DFT results

When NaCl-type SnSe is calculated with PET-OMAD-S (machine-learned potential), the cell volume per atom is 26.3 A^3/atom. In the lab, it shows a volume of 27.27 Å³/atom (diffraction).
When TiTaNb2C4 (I-4m2) is calculated with PBEsol (remark: without LO-TO splitting), the maximum zone-center phonon frequency (no LO-TO splitting) is 662 1/cm.
We ran PBEsol on Hf4CN3 (Pm-3m) (remark: without LO-TO splitting) and found that its maximum zone-center phonon frequency (no LO-TO splitting) is 587 1/cm.
When rock-salt RbCl (No. 225) (at p = 2 GPa) is calculated with SCAN, the cell volume per atom is 32.5 A^3/atom. Measurements on RbCl (Fm-3m) at ambient pressure find a volume of 35.63 Å³/atom (diffraction).
When zincite (ZnO) (biaxial ε∥ = +2.4%, (0001) plane) is calculated with GW (G0W0@PBE), the calculated min. direct gap is 1.953 eV. In experiments on unstrained ZnO (adamantine, P63mc), the band gap is 3.3 eV (300 K).
When rhombohedral SnB3 (No. 166) is calculated with PBEsol, the electronic density of states near the Fermi level (within about 0.2 eV) is 0.240 states/eV per atom.
When hexagonal AgCl (No. 186) is calculated with PBEsol, the calculated band gap is 1.04 eV. Measurements on AgCl (Fm-3m) find a band gap of 3.25 eV.
When niggliite (SnPt) (at p = 6 GPa) is calculated with PET-OMAD-S (machine-learned potential), the GH is 49.01 GPa, the isotropic Young's modulus in the Voigt–Reuss–Hill (VRH) scheme is 134.0 GPa, the single-crystal elastic constant C11 is 206.3 GPa, the single-crystal elastic constant C12 is 157.7 GPa, the single-crystal elastic constant C13 is 118.6 GPa and the single-crystal elastic constant C33 is 327.1 GPa.